DFT results

MoCl3 (R-3c)
functional: PBE0
remark: not the ground state
softest optical mode frequency at q = 0 (negative if unstable): 107.3 cm^-1

La₂GaSi₂ (P4/mbm), lattice parameters set to Y₂GaSi₂ values
functional: r2SCAN meta-GGA
density of electronic states g(E) within roughly 0.2 eV on either side of the Fermi level: 0.428 states/eV per atom

InGa₂AsBi₂ (I4̄m2), lattice parameters set to InGa₂AsSb₂ values
functional: r2SCAN meta-GGA
density of electronic states g(E) within roughly 0.2 eV on either side of the Fermi level: 0.042 states/eV per atom

Na₃Ag₃Sb₂ (R3̄m), [0001] axis strained uniaxially by -1%
functional: MACE-MPA-0 (machine-learned potential)
atomic volume: 26.7 Å3/atom

CBrN (Pmmn), under an applied pressure of 2 GPa
functional: DFT-LDA
remark: without LO-TO splitting
highest Γ-point phonon frequency: 2198 cm^-1
observed: CBrN (Pmmn) at ambient pressure: highest zone-centre phonon = 2190 cm⁻¹ (polycrystal, 78 K, Raman)

TlPbGaCl₆ (P3)
functional: MS2
atomic volume: 27.4 Å3/atom

LiK3S2 (P-4m2)
functional: DFT (PBEsol)
remark: without LO-TO splitting
highest Γ-point phonon frequency: 236 cm^-1

CuAlBr₄ (I4̄)
functional: SOGGA
Voigt–Reuss–Hill shear modulus: 7.16 GPa
Young's modulus E in the Hill approximation: 16.92 GPa
C11: 14.66 GPa
C12: 1.30 GPa
C13: 8.77 GPa

InPS₃Se (P1), [001] axis strained uniaxially by -3%
functional: HSE06 hybrid DFT
calculated bandgap: 3.18 eV

TaAlSi (Fdd2)
functional: SOGGA
atomic volume: 15.1 Å3/atom

Cu2CdSnSe2Te2 (Fmm2)
functional: r2SCAN meta-GGA
remark: without LO-TO splitting
highest Γ-point phonon frequency: 208 cm^-1

CaSnS2 (P4/mmm), -3% biaxial strain in the (001) plane
functional: BEEF-vdW
atomic volume: 23.6 Å3/atom

CaMgAg (I4mm)
functional: PET-OMat-S (machine-learned potential)
K0: 40 GPa

ZrTeH₂ (R3m)
functional: r2SCAN meta-GGA
electron effective mass: 0.32 m0

HfWMo₂Se₈ (C2)
functional: rVV10
remark: without LO-TO splitting
highest Γ-point phonon frequency: 275 cm^-1

zinc blende BP (F4̄3m), -1.2% isotropic strain within the (111) plane
functional: HSE06 hybrid DFT
calculated minimum vertical band gap: 4.171 eV
observed: BP (F-43m): smallest direct gap = 4.25 eV (film, photo- and electroreflectance)

Na₂CuGaF₆ (C2/m), lattice parameters set to Ag₂CuGaF₆ values
functional: r²SCAN+D4
calculated bandgap: 2.71 eV

RbNaZn₂P₂ (P4mm)
functional: r2SCAN meta-GGA
softest optical mode frequency at q = 0 (negative if unstable): 76.57 cm^-1

HfAgCu (P4/nmm)
functional: HSE12+SOC
atomic volume: 16.9 Å3/atom

MgCdSSe (P4/mmm)
functional: r2SCAN meta-GGA
remark: without LO-TO splitting
highest Γ-point phonon frequency: 232 cm^-1

Ca₂MgAsClI₂ (Pm)
functional: PBEsol+U
calculated minimum vertical band gap: 1.107 eV

Ca₂Mg₂PAsI₂ (P2/m)
functional: DFT-LDA
atomic volume: 26.1 Å3/atom

CsRb₂KH₄ (Cmmm)
functional: r²SCAN+D3(BJ)
atomic volume: 26.4 Å3/atom

AlLaCu (P4/nmm)
functional: r2SCAN meta-GGA
phonon-limited in-plane resistivity ρab at 300 K: 38.66 μΩ-cm
phonon contribution to the c-axis resistivity at 300 K: 92.82 μΩ-cm
electron-phonon interaction constant lambda: 0.661
300 K electron mean free path: 3.686 nm